Relaxed structures from a DFT study of C on Si's site in SiO2 (P3221)

They can include metastable forms and reference structures, such as a clean host or a free molecule. Learned potentials proposed many of the starting structures, and made any amorphous part.

A periodic cell (CO48Si23, charge -1, atomic moments summing to 0.7 μB), relaxed in r2SCAN with forces of up to 0.36 eV/Å left:
72
Lattice="-4.9196 -8.521 0 -9.8392 0 0 0 0 -10.8317" pbc="T T T"
Si -8.635 -6.36 -10.806
Si -3.656 -6.234 -10.792
Si -6.024 -2.094 -10.812
O -9.437 -2.073 -10.255
O -4.528 -1.838 -10.266
O -12.06 -6.012 -10.108
O -7.333 -5.852 -10.001
O -2.098 -2.699 -9.77
O -9.672 -6.972 -9.716
O -4.778 -6.338 -9.655
O -6.964 -2.453 -9.538
Si -3.498 -2.267 -9.092
Si -11.045 -6.548 -8.979
Si -8.449 -2.139 -8.977
Si -6.19 -6.188 -8.909
O -11.653 -7.886 -8.277
O -6.446 -7.611 -8.2
O -4.103 -3.492 -8.25
O -8.576 -0.709 -8.181
O -8.901 -3.383 -8.057
O -3.279 -1.026 -8.098
O -10.751 -5.34 -7.954
O -6.201 -4.98 -7.832
C -12.724 -8.288 -7.528
Si -7.406 -8.461 -7.23
Si -9.92 -4.229 -7.133
Si -5.161 -3.957 -7.107
O -13.483 -7.275 -7.011
O -8.474 -7.433 -6.606
O -10.969 -3.182 -6.493
O -5.924 -2.666 -6.473
O -4.308 -4.882 -6.065
O -1.614 -0.646 -6.06
O -9.076 -4.957 -5.969
Si -3.672 -6.326 -5.658
Si -8.544 -6.368 -5.392
Si -10.924 -2.014 -5.374
Si -5.974 -1.585 -5.178
O -6.384 -0.051 -5.215
O -12.048 -6.128 -5.035
O -7.07 -6.139 -4.783
O -9.425 -1.828 -4.808
O -4.407 -1.656 -4.723
O -4.622 -6.95 -4.485
O -9.486 -6.964 -4.247
O -2.017 -2.466 -4.137
O -6.942 -2.401 -4.108
Si -11.09 -6.891 -3.942
Si -5.999 -6.648 -3.692
Si -8.465 -2.306 -3.579
Si -3.503 -2.249 -3.555
O -6.489 -8.005 -2.962
O -8.965 -3.734 -3.01
O -4.162 -3.618 -3.04
O -10.957 -5.504 -2.866
O -11.692 -7.866 -2.802
O -5.87 -5.516 -2.542
O -8.578 -1.213 -2.374
O -3.444 -1.222 -2.311
Si -10.067 -4.473 -2.051
Si -5.017 -4.319 -1.879
Si -7.642 -0.081 -1.697
Si -2.438 -0.102 -1.743
O -10.934 -3.291 -1.317
O -5.992 -3.295 -1.079
O -8.233 -7.497 -1.027
O -13.506 -7.565 -0.882
O -9.262 -5.141 -0.797
O -3.95 -4.926 -0.84
O -6.605 -0.758 -0.654
O -1.47 -0.774 -0.645
Si -10.895 -2.237 -0.098

A periodic cell (CO108Si53, charge -1, atomic moments summing to 0.7 μB), relaxed in r2SCAN:
162
Lattice="7.3794 -4.2605 -10.8317 0 8.521 -10.8317 7.3794 4.2605 10.8317" pbc="T T T"
O 8.687 5.51 -17.801
O 5.684 3.702 -16.897
Si 6.233 2.336 -16.229
O 7.713 2.542 -15.649
O 7.634 5.842 -15.304
Si 6.251 6.211 -14.556
Si 11.107 6.208 -14.556
Si 8.717 2.023 -14.482
O 8.067 0.687 -13.828
O 5.651 4.892 -13.846
O 10.654 4.936 -13.694
O 11.145 7.45 -13.489
O 6.419 7.327 -13.4
O 8.75 3.143 -13.308
Si 7.167 0.06 -12.654
Si 4.75 4.317 -12.633
Si 9.675 4.265 -12.624
O 8.711 5.384 -11.967
O 3.835 5.462 -11.957
O 6.224 1.167 -11.948
O 12.974 7.873 -11.574
O 8.136 -0.565 -11.519
O 5.721 3.699 -11.497
O 8.177 7.914 -11.513
O 3.302 7.992 -11.534
O 10.585 3.623 -11.45
Si 8.659 -1.939 -10.861
Si 13.567 6.544 -10.886
Si 6.225 2.325 -10.819
Si 8.681 6.538 -10.841
Si 3.778 6.623 -10.827
O 7.71 2.521 -10.219
O 5.248 6.828 -10.202
O 10.152 6.786 -10.224
O 7.629 -2.455 -9.731
O 12.611 6.068 -9.669
O 2.743 6.228 -9.654
O 10.158 1.755 -9.642
O 5.245 1.915 -9.6
O 7.693 6.081 -9.649
Si 6.18 -2.223 -9.076
Si 1.275 6.522 -9.052
Si 8.688 2.017 -9.031
Si 3.772 2.139 -8.979
Si 6.229 6.335 -9.014
Si 11.142 6.292 -9.046
O 8.152 0.642 -8.388
O 10.601 4.912 -8.413
O 5.696 4.971 -8.352
O 2.992 9.143 -8.42
O 13.034 9.189 -8.407
O 8.315 9.136 -8.257
O 1.195 7.79 -8.042
O 6.215 -1.066 -7.947
O 8.738 3.152 -7.879
O 3.756 3.304 -7.864
O 11.197 7.401 -7.872
O 6.315 7.477 -7.884
C 2.037 8.739 -7.512
Si 7.189 0.016 -7.245
Si 9.669 4.304 -7.242
Si 4.7 4.437 -7.179
Si 7.258 8.563 -7.173
Si 12.121 8.557 -7.234
O 6.288 1.19 -6.603
O 11.164 1.168 -6.59
O 8.75 5.454 -6.584
O 3.825 5.633 -6.581
O 11.162 9.688 -6.597
O 6.363 9.779 -6.628
O 13.599 5.439 -6.528
O 8.086 -0.684 -6.099
O 3.191 -0.596 -6.069
O 0.794 3.714 -6.117
O 5.621 3.7 -6.058
O 10.613 3.689 -6.085
O 8.075 7.902 -5.945
Si 8.669 -2.122 -5.602
Si 1.29 2.335 -5.451
Si 6.19 2.324 -5.452
O 3.384 8.182 -5.545
Si 3.73 -1.974 -5.432
Si 11.117 2.302 -5.438
Si 8.684 6.526 -5.37
Si 3.785 6.707 -5.304
O 10.088 -1.863 -4.896
O 5.201 -1.743 -4.819
O 2.761 2.548 -4.828
O 12.579 2.537 -4.806
O 7.653 2.573 -4.813
O 10.166 6.813 -4.791
O 5.307 6.538 -4.697
O 5.211 1.785 -4.282
O 10.108 1.834 -4.269
O 5.232 10.285 -4.277
O 10.123 10.307 -4.253
O 2.789 5.927 -4.216
O 7.786 5.945 -4.16
O 12.629 6.142 -4.193
Si 3.748 2.038 -3.656
Si 8.646 2.083 -3.637
Si 13.583 2.058 -3.631
Si 11.148 6.336 -3.597
Si 8.666 10.554 -3.601
Si 6.303 6.149 -3.531
O 3.198 0.649 -3.047
O 8.128 0.717 -2.969
O 13.09 0.659 -3.008
O 10.634 4.936 -2.985
O 8.135 9.171 -2.969
O 5.857 4.777 -2.797
O 3.817 3.131 -2.471
O 8.715 3.213 -2.486
O 13.606 3.169 -2.456
O 6.357 7.313 -2.399
O 11.159 7.439 -2.411
O 8.755 11.659 -2.423
Si 12.08 0.005 -1.923
Si 7.23 -0.008 -1.846
Si 2.31 0.051 -1.836
Si 9.678 4.325 -1.835
Si 7.223 8.524 -1.799
Si 4.773 4.209 -1.747
O 11.162 1.159 -1.261
O 6.209 1.039 -1.158
O 1.384 1.198 -1.188
O 8.772 5.477 -1.169
O 6.244 9.637 -1.17
O 3.853 5.389 -1.146
O 10.594 3.662 -0.684
O 8.184 7.975 -0.617
O 5.578 3.515 -0.529
Si 11.108 2.259 -0.081
Si 3.766 6.515 0.007
Si 8.705 6.583 0.004
Si 6.105 2.109 0.054
O 7.656 11.098 0.539
O 12.563 2.491 0.568
O 2.716 2.588 0.649
O 5.23 6.775 0.631
O 10.162 6.821 0.644
O 7.561 2.339 0.707
O 10.104 1.758 1.078
O 5.081 1.582 1.189
O 7.701 6.055 1.158
Si 3.649 1.982 1.833
Si 8.686 1.982 1.807
Si 6.245 6.325 1.802
O 5.716 4.971 2.501
O 10.66 5.012 2.511
O 8.153 9.442 2.528
O 8.78 3.205 2.862
O 6.347 7.521 2.878
O 3.857 3.131 2.951
Si 4.752 4.298 3.612
Si 9.675 4.328 3.592
Si 7.233 8.663 3.597
O 8.705 5.441 4.245
O 5.671 3.701 4.799
Si 6.22 2.313 5.413
O 7.671 2.571 6.079
O 7.672 6.133 6.565
